Formula & Symmetry & System & Functional & Remark & Result & experimental value \\
\hline
aluminum nitride & P4$_2$/mnm & uniaxial strain ∥ [110]: +1.5% & r2SCAN & - & volume 11 Å³/atom & unstrained AlN (P63mc): volume 10.43 Å³/atom (diffraction) \\
Zn$_2$La & P6/mmm & - & LDA+SOC & - & density of states within about 0.4 eV of the Fermi level 0.938 states/eV per atom & - \\
Ga$_2$In$_2$AsSb$_3$ & Pmm2 & - & HSE06 & - & computed smallest direct gap 0.196 eV & - \\
HfRhAu2 & P4/mmm & - & HISS & - & volume 17 Å³/atom & - \\
Ni$_2$PtCoFe$_2$ & P4mm & - & PBEsol & - & density of states within about 0.2 eV of the Fermi level 0.972 states/eV per atom; spin polarisation near the Fermi level -59.02 %; shear modulus (Hill average) 91.39 GPa; Young's modulus (Hill average) 241.6 GPa; elastic constant C11 401.8 GPa; elastic constant C12 111.6 GPa & - \\
Sc$_2$YLi$_3$S$_3$Te$_3$ & P31m & (10-10)-plane biaxial strain: +1.6% & PET-OMAD-S (machine-learned potential) & - & volume 25 Å³/atom & - \\
selenium(IV) oxide & C2/c & - & r2SCAN+D3(BJ) & doubtful: it relaxed to a cell whose proportions differ from the given one's by over 8% & volume 15 Å³/atom & SeO2 (P42/mbc): volume 14.75 Å³/atom (286 K, diffraction) \\
Ni$_2$PtSi$_2$ & P4/mbm & - & PBEsol & - & resistivity at 300 K 30 μΩ cm & - \\